Computed values

- BaBe4O5 (barium beryllium oxide) (Fmm2, no. 42): r²SCAN volume 11.3 Å³/atom
- C1 Cl2 Ta2 (R-3m, no. 166): r²SCAN volume 17.7 Å³/atom
- barium tungsten oxide (I41/amd, no. 141): r²SCAN volume 19.3 Å³/atom
- AuCu3-type PuPt3: GGA-PBE volume 18.0 Å³/atom; vs experiment: volume 17.29 Å³/atom (diffraction)
- intermetallic TiTa2V6 (P-3m1, no. 164): GGA-PBE volume 15.0 Å³/atom
- Na3CaMnO5 (sodium calcium manganese oxide) (P1, no. 1): r²SCAN volume 12.0 Å³/atom
- trichloroamine (Cmc21, no. 36): HSE06+D3 volume 24.9 Å³/atom
- intermetallic NbSn2 (P6222, no. 180): r²SCAN volume 20.7 Å³/atom; vs experiment: NbSn2 (Fddd): volume 22.19 Å³/atom (diffraction)
- ScPt2In (Fm-3m): r²SCAN volume 17.5 Å³/atom
- Ge1 Se1 Th1 (I4/mmm, no. 139): r²SCAN volume 24.2 Å³/atom
- Co5Be4Si (cobalt beryllium silicide) (P4/m, no. 83): r²SCAN volume 8.8 Å³/atom
- Na3NiSbO5 (C2/m): r²SCAN volume 11.2 Å³/atom
- TiMn2Pt4Ga (Cmmm): GGA-PBE volume 14.9 Å³/atom
- C1 Ge2 Mn2 Th2 (P42/nmc, no. 137): r²SCAN volume 20.4 Å³/atom
- LiOH·H2O (Pmn21, no. 31): optB86b-vdW volume 7.3 Å³/atom; vs experiment: LiH3O2 (C2/m): volume 7.59 Å³/atom (diffraction)
- CsNiCl3 (Pm-3m): r²SCAN+U volume 24.3 Å³/atom; vs experiment: CsNiCl3 (P63/mmc): volume 25.93 Å³/atom (100 K, diffraction)
- cobalt(III) oxyhydroxide (R3m, no. 160): HSE06+D3 volume 7.5 Å³/atom; vs experiment: CoO(OH) (P63/mmc): volume 7.77 Å³/atom (diffraction)
- Al1 Ba2 Cu1 Mn2 P4 (Pccm, no. 49): r²SCAN volume 20.9 Å³/atom
- LiNi2MnO4 (P2/c): r²SCAN+U volume 9.0 Å³/atom
- WBe6Al2C6 (tungsten beryllium aluminum carbide) (R-3, no. 148): r²SCAN volume 8.0 Å³/atom
- C2 Hg1 N2 Ni1 (C2, no. 5): r²SCAN+rVV10 volume 14.2 Å³/atom
- Sr2EuWO6 (strontium europium tungsten oxide) (P21/c, no. 14): r²SCAN volume 14.5 Å³/atom
- KCuZnF6 (Imma): r²SCAN volume 14.4 Å³/atom
- Sr2CePtO6 (C2/m): r²SCAN volume 14.2 Å³/atom